Simulation summary

Formula; Symmetry; Functional; Volume per atom [Å3/atom]; experimental value
Sr3Au8Sn3; Pnnm, #58; DFT-r2SCAN; 23.3; volume = 22.72 Å³/atom (273 K, diffraction)
PtSnTe; Pca2_1, #29; DFT-r2SCAN; 23.4; -
LiNbO3-type NiTiO3; -; r2SCAN+U; 10.1; NiTiO3 (R-3): volume = 10.08 Å³/atom (diffraction)
Mn2BeB2; Cmmm, #65; DFT-r2SCAN; 8.3; -
alpha-Ca2SiO4; P-3m1, #164; DFT-r2SCAN; 13.9; Ca2SiO4 (P21/c): volume = 12.32 Å³/atom (diffraction)
TlFeF6; R-3, #148; DFT-r2SCAN; 13.9; -
SrZn2O3; Cmc2_1, #36; DFT-HSE06; 14.3; -
Ir7Pt; R-3m, #166; r2SCAN+rVV10; 14.2; -
Sr4ZrTi3O12; I4mm; DFT-r2SCAN; 12.6; -
half-Heusler MgPtSb; F-43m, #216; DFT-r2SCAN; 20.8; -
HgF2; Fm-3m; r2SCAN+rVV10; 14.0; volume = 14.17 Å³/atom (diffraction)
ScRu2B3; Cmcm; DFT-r2SCAN; 10.5; -
Ti5Tl; R32; DFT-r2SCAN; 18.0; -
Zr6FeSn2; P-62m; DFT-r2SCAN; 21.6; -
Zn4Al; R-3m; DFT-r2SCAN; 14.7; -
PdZnIn; Cmcm; r2SCAN+rVV10; 17.0; -